LaTaN₃ [No. 14], gap: G0W0; MPB, on r²SCAN with the gap of G0W0 from r²SCAN (remark: the shortest wavelength that was tried); shortest wavelength with anomalous dispersion in a waveguide: 1111 nm
AgCd2AlTe4 [I-4]; r²SCAN+rVV10; atomic volume: 32 Å³/atom
LiSnP [No. 186]; HSE06 hybrid DFT; computed direct band gap: 2.13 eV; computed band gap with SOC: 1.10 eV
W3Al2C [P4132], (110) surface; r2SCAN meta-GGA; workfunction: 4.4 eV
ZnTeO3 [Pbca]; r2SCAN meta-GGA; atomic volume: 14 Å³/atom; vs measured: volume = 14.46 Å³/atom (diffraction)
ordered Ga₀.₅Al₀.₅N [No. 156]; r2SCAN meta-GGA; ΔE_f: -1.1 eV atom⁻¹
NdYCl3 [C2/m]; r²SCAN+rVV10; ΔE_f: -2.2 eV atom⁻¹
Zr₂CoGa₈ (112) [No. 123], no spin; r2SCAN meta-GGA; surface energy per unit area: 1.0 J m-2
Sc₂CS [No. 166]; r2SCAN meta-GGA; phonon mean-free-path at a normalised accumulated thermal conductivity of 0.5 at room temperature (Peierls–Boltzmann equation, r²SCAN): 27.0 nm; r2SCAN BTE 4ph share of heat-carrying phonon scattering at room temperature: 5.7 %
Y₂Co₅B₄ [No. 69]; r²SCAN+DMFT at 600 K with a fixed double counting; daylight transmittance of a 10 nm film of the metal from dynamical mean-field theory: 31 %; E_g from paramagnetic DMFT optics: 0.0 eV; DMFT optical conductivity integrated up to 0.5 eV, normalized to the band-structure value: 103 %; α(5000 nm) from DMFT: 20.6 per μm; DMFT reflectance at 5000 nm: 78 %; share of incident solar energy absorbed by a flat surface in DMFT: 44.7 %
Mg₂Pd₃In₃ [No. 193]; r2SCAN meta-GGA; bulk modulus B: 86 GPa
YSc₂O₄ (001) [No. 6]; r2SCAN meta-GGA; surface energy per unit area: 1.1 J m-2